- rhombohedral ordered ScSe0.5S0.5 (R3m): r2SCAN lattice parameter along the a axis 3.685 Å, c lattice constant 19.40 Å, density 4.388 g/cm³, avg. NN distance rNN 2.609 Å, minimum atomic pair distance r_min 2.541 Å
- monoclinic CoPtCu5 (Cm): PBEsol lattice parameter along the a axis 4.471 Å, b 2.586 Å, c lattice constant 14.56 Å, density 11.34 g/cm³, avg. NN distance rNN 2.511 Å, avg. distance from Co to its 12 NNs 2.540 Å
- TiZnBi, (001)-oriented film, about 14 Å thick ({001} on the underlying tetragonal axes): PBEsol lattice parameter along the a axis 4.159 Å, avg. NN distance rNN 2.777 Å, height difference Δz between the highest and lowest atoms 11.32 Å
- cubic Sc4C3 (I-43d), Pb_Sc center, 1 in 16: r2SCAN lattice parameter along the a axis 7.252 Å, doped-site bond distance d_avg, averaged over the 3 nearest neighbours 2.341 Å, ΔV_atom/V_atom 1.976 %
- trigonal Rb2LiRhBr6 (P-3m1): HSE06 lattice parameter along the a axis 7.459 Å, c lattice constant 6.520 Å, density 4.018 g/cm³, avg. NN distance rNN 2.736 Å, minimum atomic pair distance r_min 2.494 Å
- TaWCo4 (P-3m1): PBEsol lattice parameter along the a axis 4.652 Å, c lattice constant 7.607 Å, density 13.99 g/cm³, avg. NN distance rNN 2.437 Å, minimum atomic pair distance r_min 2.308 Å
- Ge2Bi2Se5, Br_Se center (next to 3 Bi) in a sheet, 20% Br: r2SCAN lattice parameter along the a axis 4.203 Å, height difference Δz between the highest and lowest atoms 13.28 Å, doped-site bond distance d_avg, averaged over the 3 nearest neighbours 3.050 Å, relative change in area per atom 6.361 %
- Cr3PdN (R-3m), Ni substituting for Pd, 1 in 7: PBEsol lattice parameter along the a axis 5.344 Å, c lattice constant 6.538 Å, doped-site bond distance d_avg, averaged over the 12 nearest neighbours 2.586 Å
- orthorhombic Pd3Te2 (Cmcm), Pt_Pd center (9-fold site), 5.56% Pt: r2SCAN lattice parameter along the a axis 3.901 Å, b 12.79 Å, c lattice constant 7.954 Å, doped-site bond distance d_avg, averaged over the 9 nearest neighbours 2.855 Å, ΔV_atom/V_atom 0.086 %
- orthorhombic Ga4PAs2Sb (Amm2): r2SCAN lattice parameter along the a axis 4.054 Å, b 8.118 Å, c lattice constant 11.47 Å
- tetragonal MnPd5As (P4/mmm), Si_As center, 1 in 4: r2SCAN lattice parameter along the a axis 3.953 Å, c lattice constant 6.914 Å, doped-site bond distance d_avg, averaged over the 8 nearest neighbours 2.444 Å, ΔV_atom/V_atom -0.861 %
- TiNbMoGa (P4mm), Ge substituting for Ga, 1 in 8: r2SCAN lattice parameter along the a axis 3.282 Å, c lattice constant 5.991 Å, doped-site bond distance d_avg, averaged over the 14 nearest neighbours 2.957 Å, ΔV_atom/V_atom -0.098 %
- tetragonal TaIr2Ga (P4/mmm): r2SCAN lattice parameter along the a axis 2.895 Å, c lattice constant 7.062 Å
- orthorhombic Ti3B4 (Immm), Fe_Ti center (12-fold site), 16.7% Fe: r2SCAN lattice parameter along the a axis 3.023 Å, b 3.256 Å, c lattice constant 13.57 Å, doped-site bond distance d_avg, averaged over the 12 nearest neighbours 2.404 Å, ΔV_atom/V_atom -1.440 %
- rhombohedral Ti3Ta2Al2C3 (R-3m): r2SCAN lattice parameter along the a axis 3.071 Å, c lattice constant 48.87 Å
- trigonal Na2TiF6 (P-31m), S_F center, 1 in 18: HSE06 lattice parameter along the a axis 5.533 Å, c lattice constant 4.754 Å, mean dopant–nearest-neighbour distance 2.374 Å, ΔV_atom/V_atom 6.587 %
- rhombohedral Re3SnS4Te4 (R3m), Se_Te center (next to 2 Re and 1 Sn), 1 in 16: r2SCAN lattice parameter along the a axis 7.059 Å, c lattice constant 20.62 Å, doped-site bond distance d_avg, averaged over the 3 nearest neighbours 2.670 Å, ΔV_atom/V_atom -0.970 %
- monoclinic In3Al2N4As (Cm): r2SCAN lattice parameter along the a axis 6.104 Å, b 3.519 Å, c lattice constant 14.73 Å, density 5.608 g/cm³, avg. NN distance rNN 2.048 Å, mean nearest-neighbour (NN) separation for nitrogen 1.988 Å
- monoclinic Sn2GeSi11 (Cm), Pb_Sn center (site 1 of 2), 1 in 6: r2SCAN lattice parameter along the a axis 6.883 Å, b 3.972 Å, c lattice constant 22.93 Å, doped-site bond distance d_avg, averaged over the 4 nearest neighbours 2.579 Å, ΔV_atom/V_atom 0.367 %
- hexagonal Mg3La3Pd2In (P-62m): r2SCAN lattice parameter along the a axis 7.653 Å, c lattice constant 4.479 Å, density 5.974 g/cm³, avg. NN distance rNN 3.018 Å, minimum atomic pair distance r_min 2.925 Å
- monoclinic Be2Ge2PAs3 (C2): r2SCAN lattice parameter along the a axis 11.97 Å, b 5.355 Å, c lattice constant 5.348 Å
- orthorhombic Co2C (Pnnm): r2SCAN lattice parameter along the a axis 4.320 Å, b 4.324 Å, c lattice constant 2.851 Å, density 8.099 g/cm³, avg. NN distance rNN 1.882 Å, avg. distance from C to its 6 NNs 1.883 Å; vs experimental value: a = 4.371, b = 4.447, c = 2.897 Å (diffraction, on the paper's own axes), density 7.76 g/cm³
- tetragonal Mg2CuAlSe4 (I-42m), Na_Mg center, 1 in 8: r2SCAN lattice parameter along the a axis 5.762 Å, c lattice constant 11.63 Å, doped-site bond distance d_avg, averaged over the 4 nearest neighbours 2.717 Å, ΔV_atom/V_atom 1.255 %
- rhombohedral Sc2SnSe (R-3m): PBEsol lattice parameter along the a axis 3.703 Å, c lattice constant 21.89 Å, density 5.511 g/cm³, avg. NN distance rNN 2.738 Å, avg. distance from Sn to its 6 NNs 2.972 Å
- monoclinic Ga2AlN3 (Cc): HSE06 lattice parameter along the a axis 9.467 Å, b 5.467 Å, c lattice constant 6.011 Å
- orthorhombic BaMg5Au2 (Immm): r2SCAN lattice parameter along the a axis 4.391 Å, b 8.234 Å, c lattice constant 10.90 Å, density 5.500 g/cm³, avg. NN distance rNN 2.836 Å, minimum atomic pair distance r_min 2.689 Å
- trigonal La2Y2Lu2O9 (P-3m1), Zr_Y center, 1 in 6: HSE06 lattice parameter along the a axis 3.716 Å, c lattice constant 17.75 Å, doped-site bond distance d_avg, averaged over the 7 nearest neighbours 2.195 Å, ΔV_atom/V_atom -0.239 %
- La7Bi2SbN2 (I4/mmm), As substituting for Bi, 1 in 4: r2SCAN lattice parameter along the a axis 5.028 Å, c lattice constant 26.74 Å, doped-site bond distance d_avg, averaged over the 9 nearest neighbours 3.468 Å, ΔV_atom/V_atom -1.774 %
- D019 Fe3Sn (P6_3/mmc), Si_Sn center, 16.7% Si: r2SCAN lattice parameter along the a axis 5.416 Å, c lattice constant 4.324 Å, doped-site bond distance d_avg, averaged over the 12 nearest neighbours 2.627 Å, ΔV_atom/V_atom -2.923 %
- monoclinic ordered InSe0.125S0.875 (Pm), As_S center (site 4 of 7), 1 in 14: r2SCAN lattice parameter along the a axis 4.588 Å, b 4.012 Å, c lattice constant 21.62 Å, doped-site bond distance d_avg, averaged over the 3 nearest neighbours 2.663 Å, ΔV_atom/V_atom -1.365 %
- Zr3S2Te4 (P3m1), Nb substituting for Zr (site 2 of 3), 1 in 12: r²SCAN+D3(BJ) lattice parameter along the a axis 3.849 Å, c lattice constant 19.49 Å, doped-site bond distance d_avg, averaged over the 6 nearest neighbours 2.828 Å, ΔV_atom/V_atom -1.180 %
- trigonal ZrVS2Se2 (P-3m1): r²SCAN+D3(BJ) lattice parameter along the a axis 3.554 Å, c lattice constant 11.86 Å